DFT results

Task: estimate the r2SCAN+U result for a (1 1 0)-oriented surface of V2InO6 (space group P-1) (terminated by 2 O, with 2 O and V2O beneath, from the bulk band edges).
Answer: ionisation energy 5.9 eV

Task: estimate the DD-RSH-CAM result for an I dopant on a Te site in PdBaTe (space group I41md).
Answer: (+/0) thermodynamic transition level above the valence band edge 1.14 eV and (+/0) thermodynamic transition level below the conduction band edge 0.00 eV

Q: What does r2SCAN with HSE06 band edges give for an O self-interstitial in TlLi5O4 (space group P42/nmc) (growth conditions giving the lowest defect formation energy)?
A: The formation energy with the Fermi level at midgap is 2.11 eV.

Q: What does r2SCAN+U+rVV10 give for MnCl2·H2O (space group Pnma)?
A: The formation energy from the elements is -1.4 eV atom⁻¹.
In experiments on it, the formation enthalpy is -789.6 kJ/mol for MnH2Cl2O, or -1.364 eV/atom (298 K, quoted from the National Bureau of Standards tables).

Q: What does r2SCAN give for a N–Ag defect pair (N(O)–Ag(Zn)) in B4 zinc oxide?
A: The (3+/2+) thermodynamic transition level above the valence band edge is -0.45 eV, the (2+/0) thermodynamic transition level above the valence band edge is -0.18 eV and the (0/-) thermodynamic transition level above the valence band edge is 0.66 eV.

Task: estimate the r2SCAN result for a (0 1 0)-oriented surface of Sc6PTe3Se2 (space group C2/m) (TeSe-terminated, with 2 Sc beneath).
Answer: E_surf 0.7 J/m2

Task: estimate the r2SCAN result for a neutral Mg vacancy in SrMgS2O8 (space group R-3) (μ_Mg at the Mg-rich limit).
Answer: formation energy before relaxation 11.67 eV and total moment difference (final − initial) 2 Bohr magnetons

Q: What does r2SCAN with HSE06 band edges give for F on S's site in RbCu2VS4 (space group Ama2) (site 4b at 0.25 0.3 0.51) (remark: further charges may be stable)?
A: The emission FWHM at 300 K for electron capture in charge state +1 is 0.31 eV.